Calculated properties

NOF3 in Pa-3 by r2SCAN+rVV10 → differential Raman cross-section per unit volume of the most intense peak above 50 cm⁻¹ 64.2 10⁻⁹ per cm and steradian, total Raman efficiency S_tot for shifts above 50 cm⁻¹ without LO lines 249.8 10⁻⁹ per cm and steradian, fraction of the total integrated Raman intensity in the strongest peak 26 %, highest zone-centre vibrational wavenumber excluding the longitudinal-optical (LO) shift 1780 cm-1
BaC2 in Cmce by r2SCAN meta-GGA → differential Raman cross-section per unit volume of the most intense peak above 50 cm⁻¹ 463.7 10⁻⁹ per cm and steradian, total Raman efficiency S_tot for shifts above 50 cm⁻¹ without LO lines 1072.6 10⁻⁹ per cm and steradian, fraction of the total integrated Raman intensity in the strongest peak 43 %, highest zone-centre vibrational wavenumber excluding the longitudinal-optical (LO) shift 1892 cm-1 [lab value: BaC2 (I4/mmm): highest zone-centre phonon 1831 cm⁻¹ (powder, Raman)]
B6TeO12 in R-3 by r2SCAN meta-GGA → differential Raman cross-section per unit volume of the most intense peak above 50 cm⁻¹ 91.2 10⁻⁹ per cm and steradian, total Raman efficiency S_tot for shifts above 50 cm⁻¹ without LO lines 379.7 10⁻⁹ per cm and steradian, fraction of the total integrated Raman intensity in the strongest peak 24 %, highest zone-centre vibrational wavenumber excluding the longitudinal-optical (LO) shift 1434 cm-1